formula  symmetry  measured  method  volume per atom [A^3/atom]
MgPb  Pmma  -  GGA-PBEsol  25
Y2ZrSiO7  Cm  -  MACE-MPA-0 (machine-learned potential)  15
Ti3Co2PtGeSi2  Amm2  -  GGA-PBEsol  14
Li2TaNbO6  R3  -  GGA-PBE  11
Mg2ZnSi2GeP6  Cm  -  SevenNet-l3i5 (machine-learned potential)  22
AlBN2  Cm  -  MACE-MPA-0 (machine-learned potential)  9
SrCu2As2  I4/mmm  -  GGA-PBEsol  19
BaSrAlNbO6  I4/mmm  -  r²SCAN  12
CsTlP2S6  Imm2  -  GGA-PBEsol  27
Pd4Se3O  I-42m  -  GGA-PBEsol  18
PbTaSi2C2Ge2  P2  -  GGA-PBE  19
Ge3Sn3Si2  Cm  -  GFN1-xTB (tight binding)  27
Mg3ZnS2O2  Cmmm  -  BLYP+D3  14
Ga4SbAs3  P-43m  -  GGA-PBE  25
Mn3Zn2Al  P4/mmm  -  GGA-PBE  13
Na3LiCl4  P-43m  -  GGA-PBE  28
fluorite CaF2  -  volume 13.59 Å³/atom (diffraction)  PET-OMAD-S (machine-learned potential)  13
FeCoNi  P3m1  -  GGA-PBEsol  11
Al3InP2As2  Pm  -  GFN1-xTB (tight binding)  23
Bi2Sb2SeTe5  Cm  -  LDA  31
InGa3As4  P-43m  -  GGA-PBE  25
Hf3ZrTe3S2Se3  Cm  -  r2SCAN+D3(BJ)  27
calcite (CaCO3)  -  volume 12.25 Å³/atom (diffraction)  GGA-PBEsol  12
SrPd2AsP  Fmm2  -  SCAN  19
Li2Si2O5  Ccc2  volume 11.23 Å³/atom (293 K, diffraction)  rigid-ion Morse (force field)  12
Hf4AgZnAl4Ga2  P-1  -  PET-OMAD-S (machine-learned potential)  17
GeTiO4  Cmmm  -  rigid-ion Morse (force field)  10
Sn2Pb2SiGe5  C2  -  GGA-PBEsol  28
GaN  C2/m  GaN (P63mc): volume 11.52 Å³/atom (diffraction)  r²SCAN  12
Ga2O3  R-3  Ga2O3 (C2/m): volume 10.44 Å³/atom (273 K, diffraction)  MACE-MPA-0+D3(BJ) (machine-learned potential)  10
Bi2OSe2  P4/nmm  -  GGA-PBEsol  24
FeBiSbTe4  R3m  -  rev-vdW-DF2  30